First-principles data

AlCsS2 [C2/c], under uniaxial strain of -0.75% in the [010] direction | HSE06 | computed lowest direct bandgap 4.529 eV | directionally averaged hole effective mass (harmonic mean) 1.933 m_e | strain energy 0.118 meV/atom | uniaxial normal stress (compression negative) -0.131 GPa
chalcopyrite AgInS2 [I-42d] | PET-OMat-S (machine-learned potential) | formation enthalpy -0.45 eV atom⁻¹
VMgO3 [Cmcm] | HSE06 | computed Eg 4.01 eV
CoW [Pmma] | r2SCAN | D_calc 15.73 g/cm³ | avg. NN distance rNN 2.574 Å | lattice constant a 4.268 Å | b-axis length 2.639 Å | c lattice constant 4.551 Å | mean bond length between the W site and its 12 nearest neighbours 2.635 Å
Al2Au2Mg2Sr [R-3m] | HSE06 | mean atomic volume 22.6 Å3/atom
ErCsSe2 [R-3m] | MACE-MPA-0 (machine-learned potential) | lowest q = 0 optical phonon frequency ν_opt (minus sign if imaginary) 51.16 cm⁻¹
AgSc2CSn [P4/mmm] | r2SCAN | formation enthalpy -0.41 eV atom⁻¹
ferroelectric orthorhombic zirconium oxide, (010)-plane biaxial strain: -3% | PBEsol | mean atomic volume 10.8 Å3/atom; vs measured: unstrained ZrO2 (Pca21): volume 11.28 Å³/atom (diffraction)
CsRb2Co3F9 [C2] | r2SCAN | maximum site-projected spin moment 2.780 μ_B
AlScGa4Y2N8 [Amm2] | HLE16 | median energy of optical transitions 6.596 eV
Li2InBS4 [Aem2] | SCAN+rVV10 (remark: doubtful) | directionally averaged hole effective mass (harmonic mean) 1.159 m_e
Ni8As2P [C2/m] | r²SCAN+rVV10 | DOS within ~0.4 eV of EF 0.534 states/eV per atom
C12H16Cl2AuN4O8 [P-1] | HSE06+D3(BJ) | computed Eg 0.00 eV
Pt3CuSi6 [R-3m] | r2SCAN | DOS within ~0.2 eV of EF 0.198 states/eV per atom
TaSi3C4 [Amm2] | MN15-L | DOS within ~0.2 eV of EF 0.258 states/eV per atom
ZrAg2Rb2Se4 [C222], pressure: 4 GPa | PBEsol | optical absorption threshold at 10 per micron 2.460 eV | reflectance at 589 nm 27.59 % | n(589 nm) 3.206 | 589 nm extinction coefficient 0.138 | n(193 nm) 2.129 | 193 nm extinction coefficient 1.297
MoWS3Te, two-dimensional (2D) nanosheet, +0.8% equibiaxial in-plane strain | HSE06@PBE (remark: doubtful) | valence band maximum below the vacuum level 6.01 eV
Pd3Co [R-3m], pressure: 10 GPa | HSE06 | computed Eg 0.00 eV
InAuMg2S4 [I-42m], (001)-plane biaxial strain: +2% | LDA | computed Eg 1.18 eV
Sc5IrIn4 [P4/mmm], -0.5% biaxial strain in the (001) plane | SCAN+rVV10 | reflectance at 589 nm 51.00 % | n(589 nm) 3.302 | 589 nm extinction coefficient 2.906 | n(193 nm) 0.803 | 193 nm extinction coefficient 2.370
AlIn4P4As [R3m], (11-20)-plane biaxial strain: +1% | r2SCAN | mean atomic volume 25.5 Å3/atom
body-centered cubic molybdenum, -2.25% biaxial strain in (111), no Poisson relaxation | spline MEAM (force field) | strain energy 29.94 meV/atom | avg. in-plane stress (+ = tension) -14.52 GPa
IrTa9 [C2/m], under uniaxial strain of -2% in the [010] direction | r2SCAN | DOS within ~0.2 eV of EF 0.870 states/eV per atom | strain energy 4.108 meV/atom | uniaxial normal stress (compression negative) -3.548 GPa
PbH3BCl5NSi [P21/m] | r²SCAN+D3(BJ) | mean bond length between the Pb site and its 3 nearest neighbours 1.734 Å
GaIn3PAs3 [P3m1], +1.5% biaxial strain in (0001), no Poisson relaxation | PBEsol | strain energy 5.011 meV/atom | avg. in-plane stress (+ = tension) 2.035 GPa
Al2Ga2Sc3N7 [R3m], under uniaxial strain of +2.4% in the [11-20] direction | HSE06 | average lateral strain -0.486 %
Mg2Hg4SeTe5 [Cm] | PET-MAD-S 1.6 (machine-learned potential) | bulk elastic modulus 40 GPa
Cd7S6Te [R-3m] | PET-MAD-S 1.6 (machine-learned potential) | lowest q = 0 optical phonon frequency ν_opt (minus sign if imaginary) 31.80 cm⁻¹
Ta2SnO6 [C2/c], +1% uniaxial strain along [010] | DD-r²SCANH | computed lowest direct bandgap 3.638 eV
ZrHf4Se8Te2 [P3m1], pressure: 8 GPa | HSE06 | computed Eg 0.00 eV
CaNi2Pd2Pb6 [Amm2] | PBEsol | ΘD (elastic) 148.3 K
L10 PtNi [P4/mmm] | WC | DOS within ~0.2 eV of EF 1.597 states/eV per atom | average band velocity magnitude at EF 3.060 10⁵ m/s | spin polarization near EF -34.24 % | maximum site-projected spin moment 0.629 μ_B; vs measured: Ni0.5Pt0.5 (alloy, Fm-3m): ordered moment 0.28 μB (for Ni, magnetic diffuse neutron scattering)